{"formula": "La3Ni20P6", "sg": "#225", "xc": "PBE", "atomic volume [Å^3/atom]": 12.9}
{"formula": "Na3BS3", "sg": "#15", "case": "shear strain of +1.5% between the [001] and [010] directions", "xc": "PBEsol+D3", "calculated band gap E_g [eV]": 2.46}
{"formula": "GeSnSe4", "case": "sheet", "xc": "HSE06", "calculated band gap E_g [eV]": 0.89}
{"formula": "LiScBi2O7", "sg": "#5", "xc": "SevenNet-0 (machine-learned potential)", "remark": "without LO-TO splitting", "maximum zone-center phonon frequency (no LO-TO splitting) [cm⁻¹]": 604}
{"formula": "Sb2S3", "case": "two-dimensional structure, uniaxial strain of +2.4% parallel to the shortest primitive vector", "xc": "PBEsol", "average nearest-neighbor distance ⟨d_NN⟩ [Å]": 2.688, "thickness excluding van der Waals radii [Å]": 6.412, "minimum first-shell coordination distance d_min of S [Å]": 2.641, "distance from S to its farthest first-shell neighbor [Å]": 2.875, "in-plane lateral strain [%]": -0.707}
{"formula": "Sc3InN4", "sg": "#12", "case": "biaxial ε_∥ = -1%, (001) plane", "xc": "PBE", "distance from N to its farthest first-shell neighbor [Å]": 2.360, "relative change in the (001) interplanar spacing [%]": 0.674}
{"formula": "HfWTi3C5", "sg": "#160", "case": "biaxial ε_∥ = -1.5%, (0001) plane", "xc": "PBE", "relative change in the (0001) interplanar spacing [%]": 0.902}
{"formula": "Fe4Co3Ni", "sg": "#123", "case": "P4/mmm configuration, 33% heteroatomic pairs", "xc": "PBE", "net magnetic moment μ [μB per atom]": 2.13}
{"formula": "W2NbCrN4", "sg": "#156", "case": "biaxial ε_∥ = +2%, (0001) plane", "xc": "CHGNet 0.3.0 (machine-learned potential)", "atomic volume [Å^3/atom]": 10.3}
{"formula": "β-Si3N4", "case": "uniaxial strain ε = +1.5% along [0001]", "xc": "PET-OMAD-S+D3(BJ) (machine-learned potential)", "total energy per atom referenced to zero strain [meV atom⁻¹]": 3.356, "uniaxial stress (tension positive) [GPa]": 6.742}
{"formula": "CsNiI3", "sg": "#194", "xc": "r²SCAN+rVV10", "electron effective mass [m0]": 1.89}
{"formula": "Ga3B3N5As", "sg": "#8", "case": "in the unit cell of Al3B3N5As", "xc": "PBEsol", "average nearest-neighbor distance ⟨d_NN⟩ [Å]": 1.646, "mean bond length between the Ga site and its 3 nearest neighbours [Å]": 1.856}
{"formula": "Mg2CuGeO4", "sg": "Cm", "case": "-1.5% uniaxial strain along [001]", "xc": "optB88-vdW", "mean density of states in a window of roughly ±0.2 eV centred on E_F [states/eV per atom]": 0.298, "total energy per atom referenced to zero strain [meV atom⁻¹]": 0.857, "uniaxial stress (tension positive) [GPa]": -1.537}
{"formula": "KLaSn2O6", "sg": "#225", "xc": "r2SCAN", "crystallographic density D_x [g/cm3]": 6.387, "average nearest-neighbor distance ⟨d_NN⟩ [Å]": 2.193, "lattice parameter along the a axis [Å]": 8.102, "minimum Sn–neighbor distance d_min [Å]": 2.026}
{"formula": "Li3Cr2Zn3", "sg": "#99", "case": "biaxial ε_∥ = +0.5%, (001) plane", "xc": "PBE", "relative change in the (001) interplanar spacing [%]": -0.728}
{"formula": "h-BN", "sg": "#194", "case": "initial space group P63/mmc", "xc": "GFN1-xTB (tight binding)", "atomic volume [Å^3/atom]": 9.2, "measured": "volume = 9.04 Å³/atom (diffraction)"}
{"formula": "Ni2GeSi", "sg": "#4", "xc": "MACE-MPA-0 (machine-learned potential)", "wavenumber of the lowest-lying optical phonon at the Brillouin zone centre (negative if imaginary) [cm⁻¹]": 112.9}
{"formula": "CuScHfTiO6", "sg": "#146", "xc": "SevenNet-l3i5 (machine-learned potential)", "arithmetic mean of the Voigt and Reuss shear moduli [GPa]": 50.39, "aggregate Young's modulus Y (VRH) [GPa]": 134.9, "elastic stiffness coefficient c11 [GPa]": 259.5, "elastic stiffness coefficient c12 [GPa]": 148.2, "elastic stiffness coefficient c13 [GPa]": 84.26, "elastic stiffness coefficient c33 [GPa]": 165.0}
{"formula": "LiFe2OF5", "sg": "#7", "xc": "r2SCAN", "largest single-site spin moment (m_max) [μB]": 4.130}
{"formula": "PbFCl-type BaFI", "case": "under uniaxial strain of +1.6% in the [100] direction, other dimensions fixed", "xc": "PBEsol+D3(BJ)", "electron effective mass [m0]": 0.46}
{"formula": "CdO", "sg": "#225", "xc": "optB88-vdW", "mean density of states in a window of roughly ±0.2 eV centred on E_F [states/eV per atom]": 0.041, "arithmetic mean of the Voigt and Reuss shear moduli [GPa]": 52.52, "aggregate Young's modulus Y (VRH) [GPa]": 139.6, "relative energy vs. the sphalerite-type polymorph [meV atom⁻¹]": -93.14, "polycrystalline Poisson's ratio ν (Hill average)": 0.329, "isotropic aggregate V_P [km s⁻¹]": 5.107}
{"formula": "PbNi3SnS2", "sg": "R-3m", "case": "+2.4% biaxial strain in the (0001) plane, other dimensions held", "xc": "SevenNet-l3i5 (machine-learned potential)", "total energy per atom referenced to zero strain [meV atom⁻¹]": 8.967, "mean in-plane normal stress in the tension-positive convention [GPa]": 3.199}
{"formula": "AgCuS", "sg": "#63", "case": "biaxial ε_∥ = -1.2%, (010) plane", "xc": "PBE", "distance from Ag to its farthest first-shell neighbor [Å]": 2.440, "relative change in the (010) interplanar spacing [%]": 0.995}
{"formula": "CuAl", "sg": "#156", "xc": "PBE", "mean density of states in a window of roughly ±0.2 eV centred on E_F [states/eV per atom]": 0.310, "mean carrier speed at the Fermi energy [10⁵ m/s]": 7.285}